derived from HSE06, and from the study of a defect (r2SCAN+rVV10, against HSE06's band edges, with one trapped carrier's self-interaction removed) gives the point defect Sn(Sb) in Cs2Sb2TeS3 (P-1) a depth of the dopant acceptor level from the nearest band edge of 0.95 eV. r2SCAN gives the (010) surface of Na4Li3Ag2Mg3Te8 (P1) an E_surf of 0.33 J m-2. r2SCAN predicts that Ti20PtCu16P24Te8 (P-3m1) has a magnetization M of 0.00 Bohr magnetons per atom. r2SCAN gives Rb2CdO2 (P2/c) a calculated bandgap of 1.78 eV. HSE06 gives Bi2GeTeO8 (I-4) a calculated smallest direct band-gap energy E_g,dir of 3.01 eV and a calculated SOC-corrected band gap of 2.77 eV. r2SCAN predicts that BaCa7N4Br4 (R3m) has an E_form of -1.58 eV atom⁻¹. r2SCAN gives the (100) surface of CuHgPS4 (Pna21) a valence band maximum below the vacuum level of 5.67 eV. r2SCAN predicts that Y7Th2C3N3F6 (P3m1) (face: (0 1 5)) has a weighted surface energy γ̄ (Wulff shape) of 0.62 J m-2, a relative area of the most exposed facet family in the Wulff construction of 60 %, a flatness of the crystal's equilibrium form of 3.35, a particle elongation (Gibbs–Wulff construction) of 1, an ECS sphericity of 0.68 and a 5 nm particle formation energy of -2.324 eV atom⁻¹. r2SCAN+rVV10 gives KNaGa2Te4 (C2/c) a modulus of elasticity in shear of 9 GPa and a Young modulus of 23 GPa. r2SCAN gives IrCu (P6_3/mmc) an E_form of 0.03 eV atom⁻¹. r2SCAN+rVV10 gives the (001) surface of ZnTiN2 (P21) an E_surf of 1.78 J m-2. r2SCAN predicts that a (10-17)-oriented Pb2GaTaO6 surface (R3) has an E_surf of 0.97 J m-2. r2SCAN predicts that a (113)-oriented BaCu5Si3 surface (Cmcm) has an E_surf of 1.08 J m-2. r2SCAN predicts that Fe7Pd3 (P-1) has a mean atomic volume of 13.0 Å3/atom. r2SCAN+U gives trirutile-type NiTa2O6 a magnetization M of 0.00 Bohr magnetons per atom. r2SCAN predicts that KSc21Zr4As20Te10 (C2/m) has a bulk modulus of 28 GPa. r2SCAN+rVV10 gives a (010)-oriented CsRbCd2BrCl5 surface (Pmc2_1) an E_surf of 0.32 J m-2. r2SCAN predicts that NiRh3 (P6_3/mmc) has a calculated bandgap of 0.00 eV. r2SCAN predicts that MoPt2 (Immm) has a mean atomic volume of 15.1 Å3/atom. Experiment gives it a volume of 14.77 Å³/atom (diffraction). r2SCAN+rVV10 predicts that Na4RuPt6Bi6 (Im-3m) has an E_form of -0.25 eV atom⁻¹. r2SCAN predicts that a (331)-oriented Au2TiAl surface (Fm-3m) has an E_vac − E_F of 4.55 eV. r2SCAN predicts that TaWMoAl (Pmmm) has a magnetization M of 0.00 Bohr magnetons per atom. r2SCAN predicts that HfNi10ZnAl8 (I4/m) has a mean atomic volume of 12.2 Å3/atom. r2SCAN0 gives C-type Y2O3 a magnetization M of 0.00 Bohr magnetons per atom.